DFT results

ZnCd2Te3 (P3m1, no. 156) by HSE06 hybrid DFT → computed Eg (direct) 1.552 eV
CsAgMgTe2 (I-4m2, no. 119), -1.5% strain applied along the [100] axis by B3LYP → computed Eg (direct) 2.871 eV
SiGe9 (I-4m2, no. 119), -0.8% strain applied along the [110] axis by r2SCAN0 → computed Eg (direct) 1.702 eV, elastic strain energy 0.506 meV per atom, uniaxial stress (tension positive) -0.931 GPa
Mg3HgSe4 (R-3m, no. 166) by BEEF-vdW → computed Eg (direct) 0.593 eV
lithium hexahydridoplatinate(IV) (Fm-3m, no. 225), (001) biaxial strain, ε∥ = +3.6%, ε⊥ = 0 by mBJ → computed Eg (direct) 5.260 eV
Ca2SnSe3 (P-3m1), on the lattice of Ca2SnS3 by HSE06 hybrid DFT → computed Eg (direct) 1.729 eV
Ga3As2Sb (Cmc21, no. 36) by HSE03 → computed Eg (direct) 0.682 eV
silica (C2221, no. 20), shear strain of +2.4% between the [100] and [010] directions by DD-r2SCANH → computed Eg (direct) 10.57 eV; vs measured: unstrained SiO2 (P42/mnm): optical gap = 8.75 eV (single crystal, 290 K, optical absorption threshold)